Formula	Symmetry	Case	Method	Remark	Result	expt.
SnGe4STe4	R3m	(11-20) surface, 8.4 Å film	DFT (PBEsol)	-	electron affinity 4.07 eV	-
zirconium aluminum carbide (ZrAlC₂)	P4/mmm, tetragonal	(110)-oriented surface, 9.1 Å thin film	DFT (PBEsol)	-	electronic DOS in a window of about ±0.2 eV centered on the Fermi energy 0.608 states/eV per atom	-
HfSiC₂ (112̄0) surface	R3m, rhombohedral	9.9 Å thin film	DFT (PBE)	-	electron affinity 2.95 eV	-
zirconium tantalum carbide (ZrTa₂C₃)	Pmmm, orthorhombic	neutral vacancy on the C sublattice (site 1 of 4), 24-atom supercell, referenced to the pure elements	r2SCAN meta-GGA	doubtful: it includes the strain energy of another functional's geometry	formation enthalpy 0.95 eV	-
MgPbSSe (112̄0) surface	R3m, rhombohedral	4.0 Å thin film	DFT (PBE)	-	VBM depth below vacuum 5.32 eV	-
GaBP₂ (112̄0) surface	P3m1, trigonal	5.3 Å thin film	HSE06@PBE	-	electron affinity 4.99 eV	-
barium lead hafnium oxide (Ba₂PbHfO₆)	Fm3̄m, cubic	substitutional Ta on the Pb site, on 1 of 4 sublattice sites	r2SCAN meta-GGA	-	theoretical largest eigenvalue gap in the neighborhood of the Fermi level 2.468 eV; theoretical highest occupied to lowest unoccupied eigenvalue gap 0.000 eV	-
ordered KBr₀.₇₅Cl₀.₂₅	Im3̄m, cubic	substitutional O on the Br site, on 1 of 12 sublattice sites	MACE-MPA-0 (machine-learned potential)	-	substitution energy 2.37 eV	-
intermetallic Mn₂ZnAl	P4/mmm, tetragonal	-	DFT (PBE)	-	lowest ω_opt(Γ) (< 0 if imaginary) 164.3 cm⁻¹	-
WMoGeSi₃	Cm, monoclinic	-	rVV10	doubtful: it includes the strain energy of another functional's geometry	ΔE_f -0.15 eV/atom	-
ordered Hf₀.₅Zr₀.₅N (112̄0) surface	P6̄m2, hexagonal	6.3 Å thin film	DFT (PBE)	-	surface energy γ 2.39 J m-2	-
ordered Sn₀.₅Ge₀.₅Te	Cm, monoclinic	substitutional In on the Sn site, on 1 of 9 sublattice sites	LAK	doubtful: it includes the strain energy of another functional's geometry	substitution energy -0.06 eV	-
strontium iridium oxide (SrIrO₃)	Cmcm, orthorhombic	neutral vacancy on the Ir sublattice, cell size N_atoms = 30	DFT (PBE)	-	electronic DOS in a window of about ±0.4 eV centered on the Fermi energy 0.683 states/eV per atom	-
ordered Sc₀.₈Al₀.₂N	Immm, orthorhombic	substitutional O on the N site (site 2 of 3), 10% O doping	r2SCAN meta-GGA	-	unit-cell parameter a 3.108 Å; lattice constant b 4.443 Å; cell parameter along the c axis 15.60 Å; average distance from the impurity site to the 6 nearest atoms 2.259 Å; per-atom volume change ΔV/V_0 -0.343 %	-
ordered NbAs₀.₂₅P₀.₇₅	C2, monoclinic	-	DFT (PBEsol)	-	average nearest-neighbor distance around P (CN = 6) 2.536 Å; average nearest-neighbor distance around As (CN = 6) 2.565 Å	-
Sc₂CN	P4/mmm, tetragonal	-	MACE-MPA-0 (machine-learned potential)	-	bulk elastic modulus 164 GPa	-
intermetallic PdNi	R3̄m, rhombohedral	-	PET-OMat-S (machine-learned potential)	-	volume per atom 13.3 Å^3/atom	-
NiAs-type vanadium monophosphide (101̄0) surface	-	13.6 Å thin film	MS2	-	E_vac − E_F 4.81 eV	-
tetragonal scheelite BiVO4	I41/a	Cl substituting for O, 6.25% Cl	PBE0	doubtful	theoretical largest eigenvalue gap in the neighborhood of the Fermi level 3.305 eV	-
magnesium cadmium zinc oxide (MgCdZnO₃)	P3m1, trigonal	(112̄0)-oriented surface, 4.7 Å thin film	DFT-LDA	-	electron affinity 4.73 eV	-
tin platinum sulfide (SnPtS₄)	P2/m, monoclinic	two-dimensional (2D) nanosheet, layer count 1	HSE06@PBE	-	VBM depth below vacuum 6.70 eV	-
zirconium platinum germanide (ZrPtGe₂)	Pmn2₁, orthorhombic	-	PET-MAD-S 1.6 (machine-learned potential)	-	ΔE_f -0.60 eV/atom	-
ordered Hf₀.₅Zr₀.₅Se₂	-	neutral vacancy on the Zr sublattice in a sheet, cell size N_atoms = 24	DFT (PBEsol)	doubtful: the moment doesn't fit the electron count, so bands are partly filled on this k-mesh	total spin moment per cell 1.5 μ_B; maximum atom-resolved spin moment 0.235 μ_B	-
AlTaO4	Pbcn	-	DFT (PBE)	-	unit-cell parameter a 4.500 Å; lattice constant b 11.37 Å; cell parameter along the c axis 4.793 Å; mass density 7.367 g/cm^3; average nearest-neighbor distance 1.901 Å; shortest interatomic distance 1.891 Å	a = 4.473, b = 11.308, c = 4.775 Å (diffraction, on the paper's own axes), density 7.47 g/cm³ (alumotantite)
scandium tantalum carbide (ScTaC₂)	R3̄m, rhombohedral	(112̄0)-oriented surface, 7.9 Å thin film	DFT (PBEsol)	-	theoretical electronic band gap 0.00 eV	-
MnTaSe2Te2	P-6m2	Pb substituting for Mn, 1 in 4	DFT-LDA	not the ground state	electronic DOS in a window of about ±0.4 eV centered on the Fermi energy 0.702 states/eV per atom; spin polarisation in the vicinity of the Fermi level -1.92 %; maximum atom-resolved spin moment 2.567 μ_B	-
lithium cobalt arsenide (LiCoAs)	P4/nmm, tetragonal	(001)-oriented surface, 18.2 Å thin film	DFT (PBE)	-	E_vac − E_F 2.91 eV	-
Co3IrGa12	Amm2	-	DFT (PBEsol)	-	average nearest-neighbor distance around Co (CN = 8) 2.406 Å	-
Cd₃S₂Se	P3̄m1, trigonal	substitutional Bi on the S site, 5.56% Bi doping	DFT (PBEsol)	-	electronic DOS in a window of about ±0.4 eV centered on the Fermi energy 0.175 states/eV per atom	-
ordered PbS₀.₅Se₀.₅	R3̄m, rhombohedral	neutral Pb antisite on the Se site, 28-atom supercell, referenced to the pure elements	DFT (PBEsol)	doubtful	formation enthalpy 2.62 eV	-
TaMoTeSe₃	-	two-dimensional (2D) nanosheet	PBEsol+SOC	doubtful: it includes the strain energy of another functional's geometry	E_mix (reference: TaMoTe₄ and TaMoSe₄ sheets of the same type) -3.321 meV/atom	-
ordered AlAs₀.₅P₀.₅	P3m1, trigonal	neutral Li interstitial defect, 36-atom supercell, referenced to the pure elements	DFT (PBE)	-	formation enthalpy 0.59 eV	-